Computed values

Formula  Space group  Case  Functional  Remark  Result  expt.
Ni5AuZn6  Pmmm  +0.5% uniaxial strain along [100]  DFT (PBEsol)  -  V/N 12.1 Å³ per atom  -
VMoSTe3  No. 156  cell parameters taken from WMoSTe3  DFT-LDA  -  magnetization M 0.14 μB per atom  -
InGaAl2Sb4  Pmm2  -  HSE06@PBE  -  computed minimum direct energy gap 1.243 eV  -
hafnium oxide HfO2  No. 60  -  SCAN  -  computed minimum direct energy gap 5.242 eV  HfO2 (phase not stated): smallest direct gap = 5.9 eV
Re4SSe5Te2  Pm  -  PBE+D3(BJ)  -  V/N 20.6 Å³ per atom  -
SbF3  No. 225  -  HSE06@PBE  -  computed minimum direct energy gap 5.261 eV  -
Zn2SnGeO6  No. 146  (0001)-plane biaxial strain: +0.75%  r2SCAN meta-GGA  -  (0001) out-of-plane strain -0.595 %  -
CdGePSb  R3m  on the lattice of CdGePAs  DFT (PBEsol)  doubtful  near-Fermi-level density of states (DOS, window half-width ≈ 0.2 eV) 0.512 states/eV per atom  -
tantalum oxide Ta2O5  No. 25  uniaxially strained by +1.5% along [010]  DFT (PBEsol)  -  V/N 12.5 Å³ per atom  unstrained Ta2O5 (Pmmm): volume = 12.73 Å³/atom (diffraction)
AlAs  F-43m  on the lattice of AlP  r2SCAN meta-GGA  -  mean nearest-neighbour (NN) spacing 2.370 angstrom; As-site bond length averaged over the 4 nearest neighbours 2.370 angstrom  -
SbVSe4  No. 187  (0001)-layered antiferromagnetic order  PBE+D3(BJ)  -  near-Fermi-level density of states (DOS, window half-width ≈ 0.4 eV) 0.515 states/eV per atom; maximum atom-resolved spin moment 0.948 μ_B; ΔE with respect to the FM-initialized state 6.41 meV per V atom  -
ZrGeSi2O8  No. 12  (001)-plane biaxial strain: +0.8%  PET-OMAD-S (machine-learned potential)  -  strain energy 1.458 meV atom⁻¹; average in-plane stress (σ_xx + σ_yy)/2 (tensile > 0) 3.108 GPa  -
CsH2PO4  No. 11  uniaxially strained by -4.5% along [001]  AM05  -  V/N 14.4 Å³ per atom  unstrained CsH2PO4 (P21/m): volume = 14.67 Å³/atom (diffraction)
Li2TaSbO6  No. 148  -  DFT (PBEsol)  without LO-TO splitting  highest optical phonon frequency at Γ 849 cm-1  -
titanium gallium antimonide TiGaSb  No. 43  (010)-plane biaxial strain: +0.8%  DFT (PBEsol)  -  computed bandgap 0.00 eV  -
Al4AsN3  No. 215  -  r2SCAN0  doubtful: the k-mesh, or the interpolation on it, may be too coarse  computed bandgap 0.56 eV  -
zirconium tantalum carbide ZrTa2C3  No. 12  (001)-plane biaxial strain: +0.75%  DFT (PBEsol)  -  unit-cell edge length a 16.68 angstrom; b 3.214 angstrom; length of lattice vector c 5.502 angstrom; density 11.70 g cm⁻³; mean nearest-neighbour (NN) spacing 2.241 angstrom; shortest Ta–neighbor distance in the first coordination shell 2.219 angstrom  -
Mo2Ru2CN3  No. 156  -  PET-OMAD-S (machine-learned potential)  without LO-TO splitting  highest optical phonon frequency at Γ 606 cm-1  -
Li2TaNbP2I2  No. 187  -  DFT (PBEsol)  -  computed bandgap 0.00 eV  -
CdZnNb2S7  C2  -  DFT (PBEsol)  doubtful  effective mass of electrons 1.23 m0  -
silver manganese iron fluoride AgMnFeF6  No. 150  -  PBE+U  -  magnetization M 0.00 μB per atom  -
lanthanum ruthenium aluminum oxide La3RuAl2O9  No. 123  -  DFT (PBEsol)  -  near-Fermi-level density of states (DOS, window half-width ≈ 0.4 eV) 0.184 states/eV per atom; spin polarization near E_F -5.41 %  -
Ba-Pt compound BaPt5  No. 191  (0001)-plane biaxial strain: -1.5%  r2SCAN meta-GGA  -  (0001) out-of-plane strain 1.242 %  -
Na2H3CO4F  P21/m  +2% biaxial strain in the (010) plane  DFT (PBEsol)  -  computed bandgap 4.98 eV  -
yttrium aluminum nitride YAl3N4  No. 8  cell parameters taken from InAl3N4  DFT (PBEsol)  -  computed minimum direct energy gap 3.364 eV  -
molybdenum thallium nitride Mo3TlN  No. 221  -  r2SCAN meta-GGA  -  near-Fermi-level density of states (DOS, window half-width ≈ 0.2 eV) 0.577 states/eV per atom; shear modulus (VRH average) 123.5 GPa; E_VRH 317.2 GPa; second-order elastic constant C11 467.6 GPa; second-order elastic constant C12 133.1 GPa; second-order elastic constant C44 100.7 GPa  -
InB5N5P  P3m1  -  rVV10  -  computed bandgap 0.00 eV  -
ZrMoSiN  No. 160  cell parameters taken from ZrNbSiN  DFT-LDA  -  near-Fermi-level density of states (DOS, window half-width ≈ 0.2 eV) 0.772 states/eV per atom; average v_F 2.822 10⁵ m/s  -
Pb4S2TeSe  No. 6  -  r2SCAN+rVV10  doubtful  directional harmonic mean hole mass ⟨1/m_h*⟩⁻¹ 0.241 m0  -
vanadium selenide VSe2  -  two-dimensional crystal, in-plane ε_xx = ε_yy = -1%  HSE06 hybrid DFT  -  magnetization M 0.33 μB per atom  -
B2 ScAg  No. 221  -  SevenNet-l3i5 (machine-learned potential)  -  V/N 20.4 Å³ per atom  volume = 19.86 Å³/atom (diffraction)
Ga-Pb compound Ga2Pb  No. 227  -  PET-OMat-S (machine-learned potential)  without LO-TO splitting  highest optical phonon frequency at Γ 165 cm-1  -